{"compound": "Mo6RuAg", "space_group": "Pm-3", "method": "HSE06", "formation energy [eV atom⁻¹]": 0.32}
{"compound": "HfSe2", "space_group": "R-3m, No. 166", "system": "at 1 GPa", "method": "PET-OMat-S+D3(BJ) (machine-learned potential)", "lattice thermal conductivity at 300 K, averaged over x, y and z [W/m·K]": 7.052, "κ_L perpendicular to c at 300 K [W/m·K]": 9.362, "lattice thermal conductivity parallel to c (300 K) [W/m·K]": 2.431, "average κ_L at 300 K (isotopically pure) [W/m·K]": 7.127}
{"compound": "TlSbTeO6", "space_group": "P312", "system": "+1% biaxial strain in the (0001) plane", "method": "PBEsol", "E(ε) − E(0) [meV/atom]": 2.325, "average of the two in-plane principal stresses (tension taken as positive) [GPa]": 2.226}
{"compound": "Cu2ZnSnSeTe3", "space_group": "Cm", "method": "MACE-MPA-0 (machine-learned potential)", "volume per atom [Å3/atom]": 28.2}
{"compound": "LiIn4F5", "space_group": "I4/m, No. 87", "method": "SevenNet-0+D3(BJ) (machine-learned potential)", "Hill shear modulus [GPa]": 9.10, "polycrystalline Young's modulus (Hill) [GPa]": 25.41, "C11 [GPa]": 55.93, "C12 [GPa]": 25.79, "C13 [GPa]": 35.70, "C33 [GPa]": 69.27}
{"compound": "BaHfAs2", "space_group": "P6_3/mmc, No. 194", "method": "r2SCAN", "volume per atom [Å3/atom]": 26.4}
{"compound": "MgHg2Zn3S6", "space_group": "P3m1, No. 156", "system": "at 0.5 GPa", "method": "r2SCAN", "volume per atom [Å3/atom]": 21.9}
{"compound": "W2NbSb", "space_group": "P4_2/mmc, No. 131", "system": "on the lattice of Ta2NbSb", "method": "PBEsol", "resistivity ρ at 300 K [μΩ cm]": 28.2}
{"compound": "ScKS2", "space_group": "R-3m", "method": "r2SCAN0", "calculated band gap [eV]": 3.79}
{"compound": "HfZrPt4Ni2", "space_group": "I4/mmm, No. 139", "method": "PBEsol", "bulk modulus [GPa]": 235}
{"compound": "InGa2AlO6", "space_group": "P1, No. 1", "method": "r2SCAN", "highest zone-center phonon frequency of the computed cell [cm^-1]": 767.2, "E_mix (ref. In3AlO6 and Ga3AlO6, both R-3) [meV/atom]": 26.39}
{"compound": "TiVNi2Si4", "space_group": "P4/mmm, No. 123", "method": "optB86b-vdW", "magnetic moment per atom [μ_B/atom]": 0.09}
{"compound": "delafossite CuInO2", "method": "HISS", "calculated band gap [eV]": 2.68}
{"compound": "Sc2GaAl2N5", "space_group": "R3m, No. 160", "method": "r2SCAN0", "calculated minimum direct energy gap [eV]": 3.805}
{"compound": "TiCoGe", "space_group": "P-62m, No. 189", "method": "PET-OMat-S (machine-learned potential)", "remark": "without LO-TO splitting", "maximum zone-center phonon frequency (no LO-TO splitting) [cm^-1]": 303}
{"compound": "Ti2Rh", "space_group": "I4/mmm, No. 139", "system": "-1.2% biaxial strain in the (001) plane", "method": "r2SCAN", "unit cell dimension a [Å]": 3.013, "c-axis length [Å]": 9.926, "D_calc [g/cc]": 7.320, "avg. NN distance r_NN [Å]": 2.666, "shortest Rh–X distance (X in the first shell) [Å]": 2.666, "maximum first-shell bond length around rhodium [Å]": 2.666, "experiment": "unstrained Ti2Rh (MoSi2 type, I4/mmm): a = 3.078, c = 9.882 Å; unstrained Ti2Rh (phase not stated): density 6.76 g/cm³"}
{"compound": "Pd7Hg", "space_group": "Fm-3m, No. 225", "method": "mBEEF", "volume per atom [Å3/atom]": 15.3}
{"compound": "RhNi3Al4", "space_group": "Im-3m, No. 229", "method": "PBEsol", "formation energy [eV atom⁻¹]": -0.74}
{"compound": "SrCaNi2Zn", "space_group": "Imm2, No. 44", "method": "PBEsol", "bulk modulus [GPa]": 57}
{"compound": "ScBS3", "space_group": "R-3c", "method": "B3LYP", "calculated minimum direct energy gap [eV]": 3.299}
{"compound": "ZnTiO3", "space_group": "P-1, No. 2", "system": "-1% biaxial strain in the (001) plane", "method": "r2SCAN", "remark": "without LO-TO splitting", "maximum zone-center phonon frequency (no LO-TO splitting) [cm^-1]": 851}
{"compound": "magnesite (MgCO3)", "space_group": "R-3c", "system": "-1.5% biaxial strain in the (0001) plane", "method": "PBEsol", "relative change in the (0001) interplanar spacing [%]": 1.259}
{"compound": "Ga2AlNP2", "space_group": "I-4m2, No. 119", "system": "-3.6% biaxial strain in the (001) plane, other dimensions held", "method": "HSE06", "calculated band gap [eV]": 1.41}
{"compound": "Ti3Mo2Si2C7", "space_group": "R3m, No. 160", "system": "-2.25% biaxial strain in the (0001) plane", "method": "AM05", "calculated band gap [eV]": 0.00}
{"compound": "Sr2Mg3CdIn2Sn2", "space_group": "C2, No. 5", "method": "r2SCAN", "bulk modulus [GPa]": 43}
{"compound": "ordered Zr0.5Ti0.5C", "space_group": "Pmmn, No. 59", "method": "rev-vdW-DF2", "calculated band gap [eV]": 0.00}
{"compound": "ThCdNAs", "space_group": "R-3m, No. 166", "method": "SevenNet-0+D3(BJ) (machine-learned potential)", "bulk modulus [GPa]": 93}
{"compound": "Ni4BC", "space_group": "P4/mmm, No. 123", "method": "HSE06", "calculated band gap [eV]": 0.00}
{"compound": "La3Zn2Sn2", "space_group": "Immm, No. 71", "method": "rev-vdW-DF2", "calculated band gap [eV]": 0.00}
{"compound": "Y2AgCu3", "space_group": "P4mm, No. 99", "method": "PBEsol", "volume per atom [Å3/atom]": 17.9}
{"compound": "RbTl2NbSe4", "space_group": "I-42m, No. 121", "system": "at 3 GPa", "method": "r2SCANh", "volume per atom [Å3/atom]": 29.3}
{"compound": "Mo2NiB2", "space_group": "Immm", "method": "r2SCAN", "D_calc [g/cc]": 8.852, "avg. NN distance r_NN [Å]": 2.081, "unit cell dimension a [Å]": 3.178, "b-axis length [Å]": 4.541, "c-axis length [Å]": 7.078, "average nearest-neighbor distance at the 4-coordinate Ni site [Å]": 2.084, "experiment": "density 8.4 g/cm³, a = 3.185, b = 4.56, c = 7.087 Å (powder XRD, on the paper's own axes)"}